According to SevenNet-0 (machine-learned potential), WMoSi₄ (space group Cmmm) has a G_H of 60.50 GPa and a polycrystalline Young's modulus (Hill) of 165.8 GPa.

At the PET-OMat-S (machine-learned potential) level, BeTiNi₂ (space group P4/mmm) shows a G_H of 71.18 GPa, a polycrystalline Young's modulus (Hill) of 186.4 GPa, a C11 of 216.6 GPa, a C12 of 132.2 GPa, a C13 of 128.2 GPa and a C33 of 261.9 GPa.

According to DFT (PBE), Mg3CdO4 (space group Pm-3m) has a G_H of 84.00 GPa, a polycrystalline Young's modulus (Hill) of 210.8 GPa, a CdO–MgO mixing energy (Fm-3m endmembers as reference) of 133.5 meV per atom, a Poisson's ratio (Voigt–Reuss–Hill average) of 0.255, a longitudinal wave velocity of the polycrystalline aggregate of 7.352 km s⁻¹ and a transverse acoustic velocity v_T in polycrystalline form of 4.216 km s⁻¹.

According to PET-OMAD-S (machine-learned potential), NbMo₂ (space group Fmmm) has a G_H of 75.46 GPa, a polycrystalline Young's modulus (Hill) of 203.3 GPa, a Poisson's ratio (Voigt–Reuss–Hill average) of 0.347, a longitudinal wave velocity of the polycrystalline aggregate of 5.718 km s⁻¹, a transverse acoustic velocity v_T in polycrystalline form of 2.766 km s⁻¹ and an elastic Debye temperature θ_D of 367.4 K.

At the PET-OMAD-S (machine-learned potential) level, TaNbN₂ (space group P-3m1) shows a G_H of 192.2 GPa, a polycrystalline Young's modulus (Hill) of 476.4 GPa, a C11 of 507.2 GPa, a C12 of 190.6 GPa, a C13 of 164.7 GPa and a C33 of 711.3 GPa.

At the MACE-MPA-0 (machine-learned potential) level, In3GaAl2N6 (space group Cm) shows a G_H of 70.94 GPa, a polycrystalline Young's modulus (Hill) of 181.2 GPa, a Poisson's ratio (Voigt–Reuss–Hill average) of 0.277, an empirically predicted hardness H_V of 10.71 GPa, a longitudinal wave velocity of the polycrystalline aggregate of 6.326 km s⁻¹ and a transverse acoustic velocity v_T in polycrystalline form of 3.512 km s⁻¹.

According to SevenNet-l3i5 (machine-learned potential), zinc-blende SiC has a G_H of 124.8 GPa, a polycrystalline Young's modulus (Hill) of 309.1 GPa, a C11 of 296.2 GPa, a C12 of 146.6 GPa, a C44 of 176.0 GPa and a Poisson's ratio (Voigt–Reuss–Hill average) of 0.238. When SiC (F-43m) is measured, the shear modulus is 186 GPa (β), the Young's modulus is 420 GPa (β), the C11 is 395 GPa (3C, single crystal), the C12 is 142 GPa (zinc blende (3C, beta), quoted earlier experiment), the C44 is 250 GPa (3C) and the Poisson's ratio is 0.17 (3C, 298 K, isotropic aggregate average from single-crystal elastic constants).

At the Stillinger-Weber (force field) level, Cd₄Hg₄Te₃SSe₄ (space group R3m) shows a G_H of 20.98 GPa, a polycrystalline Young's modulus (Hill) of 55.04 GPa, a C11 of 78.31 GPa, a C12 of 34.87 GPa, a C13 of 32.17 GPa and a C33 of 82.84 GPa.

According to PET-OMat-S (machine-learned potential), ScInN2 (space group C2/m) has a G_H of 99.10 GPa and a polycrystalline Young's modulus (Hill) of 250.4 GPa.

According to MACE-MPA-0 (machine-learned potential), alpha-Sn has a G_H of 10.69 GPa, a polycrystalline Young's modulus (Hill) of 29.20 GPa, a C11 of 48.06 GPa, a C12 of 30.21 GPa, a C44 of 12.07 GPa and a Poisson's ratio (Voigt–Reuss–Hill average) of 0.365. Experiment gives it a C11 of 69 GPa (semiconducting form), a C12 of 29.3 GPa (inelastic neutron scattering) and a C44 of 36.2 GPa (inelastic neutron scattering). Experiment gives Sn (I41/amd) a Young's modulus of 50 GPa (293 K, annealed) and a Poisson's ratio of 0.342. Experiment gives Sn (tetragonal, I41/amd) a shear modulus of 18.4 GPa.

At the PET-MAD-S 1.6 (machine-learned potential) level, Sc2GaAl3N6 (space group Cm) shows a G_H of 80.56 GPa, a polycrystalline Young's modulus (Hill) of 209.8 GPa, a highest Gamma-point phonon wavenumber of the calculated cell of 726.3 cm⁻¹, a GaAlN₂–ScAlN₂ mixing energy (R3m endmembers as reference) of 12.34 meV per atom, a Poisson's ratio (Voigt–Reuss–Hill average) of 0.302 and a longitudinal wave velocity of the polycrystalline aggregate of 8.680 km s⁻¹.

According to DFT (PBE), fcc Pd has a G_H of 42.16 GPa, a polycrystalline Young's modulus (Hill) of 116.8 GPa, a C11 of 200.4 GPa, a C12 of 155.1 GPa, a C44 of 63.86 GPa and a Poisson's ratio (Voigt–Reuss–Hill average) of 0.386. Experiment gives Pd (Fm-3m) a shear modulus of 46.15 GPa (cubic, 298 K), a Young's modulus of 117 GPa (cold worked), a C11 of 227.1 GPa (single crystal, 300 K), a C12 of 176 GPa (cubic, single crystal), a C44 of 71.2 GPa (0 K, adiabatic) and a Poisson's ratio of 0.39 (polycrystal, 295 K).

According to DFT (PBEsol), HgTe (space group F-43m) (remark: doubtful) has a G_H of 11.49 GPa, a polycrystalline Young's modulus (Hill) of 31.59 GPa, a C11 of 50.21 GPa, a C12 of 37.95 GPa, a C44 of 17.47 GPa and a Poisson's ratio (Voigt–Reuss–Hill average) of 0.375. In the lab, it shows a shear modulus of 14.7 GPa, a Young's modulus of 39.4 GPa (290 K, Hill average from single-crystal stiffnesses), a C11 of 53.6 GPa (zinc blende, 300 K), a C12 of 38.1 GPa (zincblende, 290 K), a C44 of 21.16 GPa (single crystal, 290 K, ultrasonic) and a Poisson's ratio of 0.35 (290 K, Hill average from single-crystal stiffnesses).

According to PET-OMAD-S (machine-learned potential), Cd3SSeTe (space group Imm2) has a G_H of 14.95 GPa, a polycrystalline Young's modulus (Hill) of 40.75 GPa, a Poisson's ratio (Voigt–Reuss–Hill average) of 0.363, a longitudinal wave velocity of the polycrystalline aggregate of 3.544 km s⁻¹, a transverse acoustic velocity v_T in polycrystalline form of 1.645 km s⁻¹ and an elastic Debye temperature θ_D of 179.8 K.

At the SevenNet-l3i5 (machine-learned potential) level, In3Ga3TeSe5 (space group Pm) shows a G_H of 19.11 GPa, a polycrystalline Young's modulus (Hill) of 49.42 GPa, a highest Gamma-point phonon wavenumber of the calculated cell of 143.8 cm⁻¹, an InGaTe₂–InGaSe₂ mixing energy (P2/m endmembers as reference) of 3.924 meV per atom, a Poisson's ratio (Voigt–Reuss–Hill average) of 0.293 and a longitudinal wave velocity of the polycrystalline aggregate of 3.324 km s⁻¹.

According to DFT (PBE), LaYScAlO₆ (space group R3) has a G_H of 82.98 GPa, a polycrystalline Young's modulus (Hill) of 210.9 GPa, a highest Gamma-point phonon wavenumber of the calculated cell of 685.4 cm⁻¹, a Poisson's ratio (Voigt–Reuss–Hill average) of 0.271, a longitudinal wave velocity of the polycrystalline aggregate of 6.957 km s⁻¹ and a transverse acoustic velocity v_T in polycrystalline form of 3.899 km s⁻¹.

According to PET-OMat-S (machine-learned potential), Cd4SeS2Te (space group Pmm2) has a G_H of 15.45 GPa, a polycrystalline Young's modulus (Hill) of 41.63 GPa, a highest Gamma-point phonon wavenumber of the calculated cell of 262.1 cm⁻¹, a Cd₄Se₃Te–Cd₄S₃Te mixing energy (Pmm2 endmembers as reference) of 4.310 meV per atom, a Poisson's ratio (Voigt–Reuss–Hill average) of 0.347 and a longitudinal wave velocity of the polycrystalline aggregate of 3.604 km s⁻¹.

At the PET-OMat-S (machine-learned potential) level, Pd₂GeSi (space group Pmn2₁) shows a G_H of 45.14 GPa and a polycrystalline Young's modulus (Hill) of 121.8 GPa.

According to PET-MAD-S 1.6 (machine-learned potential), Mg₄CdSe₅ (space group R3m) has a G_H of 17.32 GPa, a polycrystalline Young's modulus (Hill) of 46.35 GPa, a C11 of 75.89 GPa, a C12 of 36.15 GPa, a C13 of 31.18 GPa and a C33 of 80.69 GPa.

At the PET-OMat-S (machine-learned potential) level, AlWCN (space group P3m1) shows a G_H of 58.70 GPa, a polycrystalline Young's modulus (Hill) of 161.0 GPa, a C11 of 317.8 GPa, a C12 of 179.1 GPa, a C13 of 114.8 GPa and a C33 of 424.4 GPa.

According to MACE-MPA-0 (machine-learned potential), SnC₂Si₅ (space group Cm) has a G_H of 50.20 GPa, a polycrystalline Young's modulus (Hill) of 128.7 GPa, a highest Gamma-point phonon wavenumber of the calculated cell of 680.5 cm⁻¹, a Poisson's ratio (Voigt–Reuss–Hill average) of 0.282, a longitudinal wave velocity of the polycrystalline aggregate of 6.638 km s⁻¹ and a transverse acoustic velocity v_T in polycrystalline form of 3.659 km s⁻¹.

At the PET-OMat-S (machine-learned potential) level, Ru₃Ni (space group Pmmm) shows a G_H of 150.9 GPa, a polycrystalline Young's modulus (Hill) of 381.9 GPa, a Poisson's ratio (Voigt–Reuss–Hill average) of 0.265, a longitudinal wave velocity of the polycrystalline aggregate of 6.418 km s⁻¹, a transverse acoustic velocity v_T in polycrystalline form of 3.630 km s⁻¹ and an elastic Debye temperature θ_D of 509.7 K.

At the DFT (PBE) level, In₂Al₂As₂SbP (space group Pm) shows a G_H of 30.68 GPa, a polycrystalline Young's modulus (Hill) of 77.72 GPa, a highest Gamma-point phonon wavenumber of the calculated cell of 377.6 cm⁻¹, an InAlAsSb–InAlAsP mixing energy (Pmn21 endmembers as reference) of 18.78 meV per atom, a Poisson's ratio (Voigt–Reuss–Hill average) of 0.267 and an empirically predicted hardness H_V of 4.633 GPa.

At the EAM (force field) level, TiW₄ (space group R-3m) shows a G_H of 126.6 GPa, a polycrystalline Young's modulus (Hill) of 322.9 GPa, a C11 of 422.0 GPa, a C12 of 159.8 GPa, a C13 of 143.6 GPa and a C33 of 417.2 GPa.

At the MACE-MPA-0 (machine-learned potential) level, LuYO₃ (space group Cm) shows a G_H of 55.76 GPa, a polycrystalline Young's modulus (Hill) of 145.6 GPa, a highest Gamma-point phonon wavenumber of the calculated cell of 597.8 cm⁻¹, a Poisson's ratio (Voigt–Reuss–Hill average) of 0.306, a longitudinal wave velocity of the polycrystalline aggregate of 5.121 km s⁻¹ and a transverse acoustic velocity v_T in polycrystalline form of 2.709 km s⁻¹.

At the PET-OMat-S (machine-learned potential) level, Si₅C₃Ge₂ (space group Imm2) shows a G_H of 82.32 GPa, a polycrystalline Young's modulus (Hill) of 204.0 GPa, a Poisson's ratio (Voigt–Reuss–Hill average) of 0.239 and an empirically predicted hardness H_V of 12.43 GPa.

At the PET-OMat-S (machine-learned potential) level, Pb₄SiGe₇ (space group P3m1) shows a G_H of 19.47 GPa, a polycrystalline Young's modulus (Hill) of 50.77 GPa, a highest Gamma-point phonon wavenumber of the calculated cell of 322.4 cm⁻¹ and a PbGe₂–PbSi₂ mixing energy (P-6m2 endmembers as reference) of 2.149 meV per atom.

At the SevenNet-0 (machine-learned potential) level, Pt₂Pd₂AlZn₃ (space group Fmm2) (remark: doubtful: it relaxed to a cell whose proportions differ from the given one's by over 8%) shows a G_H of 13.44 GPa, a polycrystalline Young's modulus (Hill) of 39.02 GPa, a highest Gamma-point phonon wavenumber of the calculated cell of 255.8 cm⁻¹, a PtPdZn₂–PtPdAl₂ mixing energy (Pmmm endmembers as reference) of -22.91 meV per atom, a Poisson's ratio (Voigt–Reuss–Hill average) of 0.452 and a longitudinal wave velocity of the polycrystalline aggregate of 3.612 km s⁻¹.

According to DFT (PBEsol), Cs2SnI6 (space group Fm-3m) (remark: doubtful) has a G_H of 3.57 GPa, a polycrystalline Young's modulus (Hill) of 9.71 GPa, a C11 of 12.81 GPa, a C12 of 10.88 GPa, a C44 of 7.87 GPa and a Poisson's ratio (Voigt–Reuss–Hill average) of 0.360.

At the GFN1-xTB (tight binding) level, InAl₆P₅As₂ (space group Imm2) shows a G_H of 29.65 GPa and a polycrystalline Young's modulus (Hill) of 77.70 GPa.

According to MACE-MPA-0 (machine-learned potential), FeCoPt₂ (space group Cmmm) has a G_H of 97.95 GPa, a polycrystalline Young's modulus (Hill) of 255.8 GPa and a Poisson's ratio (Voigt–Reuss–Hill average) of 0.306.

At the DFT-LDA level, rock-salt ScN shows a G_H of 172.8 GPa, a polycrystalline Young's modulus (Hill) of 410.8 GPa, a C11 of 444.5 GPa, a C12 of 107.4 GPa, a C44 of 175.7 GPa and a Poisson's ratio (Voigt–Reuss–Hill average) of 0.189.